rev-vdW-DF2 gives O3 P1 Sn1 (C2/m) a calculated lowest direct bandgap of 2.049 eV.
DFT (PBEsol) predicts that zinc-blende GaP has a calculated lowest direct bandgap of 2.033 eV. When it is measured, the smallest direct gap is 2.78 eV (zincblende, 300 K).
HSE06@PBE predicts that ordered InAl0.5Ga0.5O3 (P-6m2) has a calculated lowest direct bandgap of 3.766 eV.
HSE06@PBE predicts that ordered Ge0.25Si0.75C (P3m1) (at 20 GPa) has a calculated lowest direct bandgap of 3.702 eV.
PBE0 predicts that hexagonal Na3Bi (P63/mmc) has a calculated lowest direct bandgap of 0.853 eV. When Na3Bi (bilayer (two triple layers), (001) oriented, P63/mmc) is measured, the band gap is 0.41 eV (few layers, film, 2 layers, 5 K, scanning tunnelling spectroscopy).
HSE06 hybrid DFT gives Sn4GeSi3 (Pmm2) (-2.4% biaxial strain in the (010) plane) (remark: doubtful: the step to a band edge, which was taken from another method's bands, may not hold here) a calculated lowest direct bandgap of 0.246 eV.
DFT (PBE) gives Al1 Ga1 In1 Lu1 O6 (Cm) (uniaxial strain ∥ [010]: +1.2%) a calculated lowest direct bandgap of 2.275 eV.
HSE06 hybrid DFT gives ordered Hf0.25Zr0.25Ti0.5O2 (Cmm2) (uniaxial strain ∥ [100]: +1%) a calculated lowest direct bandgap of 4.017 eV.
HSE06@PBE gives Ge3SO6 (P21/m) a calculated lowest direct bandgap of 4.433 eV.
PBE0@PBE predicts that GeSi3O8 (P3) (-1.5% biaxial strain in the (0001) plane, other dimensions held) has a calculated lowest direct bandgap of 7.623 eV.
DFT (PBEsol) predicts that CaPbTi2O6 (Pmm2) (-1.5% uniaxial strain along [010]) has a calculated lowest direct bandgap of 2.809 eV.
PBE0@PBE gives C1 Sn1 (P63mc) a calculated lowest direct bandgap of 2.296 eV.
HSE06 hybrid DFT predicts that pyrargyrite (Ag3SbS3) (R3c) (at 0.5 GPa) has a calculated lowest direct bandgap of 2.284 eV.
PBE0 gives ordered Ge0.5Si2.5N4 (Pm) a calculated lowest direct bandgap of 6.346 eV.
B3LYP gives ilmenite NaSbO3 a calculated lowest direct bandgap of 5.079 eV. In the lab, it shows a band gap of 3.6 eV (ilmenite).
HSEsol gives Ag2TaNbO6 (R3) (at 6 GPa) a calculated lowest direct bandgap of 2.803 eV.
HSE06@PBE gives a sheet of WMoO6 (+1.2% uniaxial strain along a shortest lattice vector) a calculated lowest direct bandgap of 3.726 eV.
PW91 gives I2 O1 Sr2 (Cmmm) (constrained to the Ba2OI2 lattice) a calculated lowest direct bandgap of 2.303 eV.
HSE06@PBE gives ordered Cd0.5Zn0.5Cl2 (C2/m) ((100)-plane biaxial strain: +2.4%) a calculated lowest direct bandgap of 4.845 eV.
HSE06@PBE gives ordered ZnSn0.5Ge0.5N2 (Pc) (uniaxial strain ∥ [001]: -0.75%) a calculated lowest direct bandgap of 1.869 eV.
HSE06 hybrid DFT predicts that Ag1 O3 Sc1 (P63cm) has a calculated lowest direct bandgap of 0.416 eV.
HSE06@PBE gives ellisite (Tl3AsS3) (at 4 GPa) a calculated lowest direct bandgap of 1.027 eV.
WC predicts that cubic CsPbBr3 (Pm-3m) has a calculated lowest direct bandgap of 1.483 eV.
r2SCANh predicts that B1 Br1 N2 Sr2 (R-3m) ((0001)-plane biaxial strain: -2%) has a calculated lowest direct bandgap of 4.252 eV.
DFT (PBEsol) predicts that a sheet of Bi1 In1 S3 has a calculated lowest direct bandgap of 1.759 eV.
HSE06 hybrid DFT gives Al1 B1 N2 (P-6m2) a calculated lowest direct bandgap of 4.198 eV.
DFT (PBE) gives ordered Mg0.75Cd0.125Zn0.125O (C2/m) (uniaxial strain ∥ [100]: +2.25%) a calculated lowest direct bandgap of 2.435 eV.
GW (G0W0@PBE) predicts that H4 K2 Mg1 (I4/mmm) has a calculated lowest direct bandgap of 6.183 eV.
HSE03 gives ordered Cd2PbS2.5Te0.5 (P3m1) a calculated lowest direct bandgap of 1.677 eV.
DFT (PBEsol) predicts that In1 S1 (Pnnm) (applied [100]–[001] shear of +3%) has a calculated lowest direct bandgap of 1.480 eV. In the lab, unstrained In1 S1 (orthorhombic, Pnnm) shows a smallest direct gap of 2.58 eV (single crystal, 10 K, optical absorption).
PBEsol+D3(BJ) predicts that wurtzite CdSe (P63mc) has a calculated lowest direct bandgap of 0.601 eV. As measured, it has a band gap of 1.8 eV (295 K).
HSE06 hybrid DFT predicts that C1 Zr1 (R3m) has a calculated lowest direct bandgap of 1.437 eV.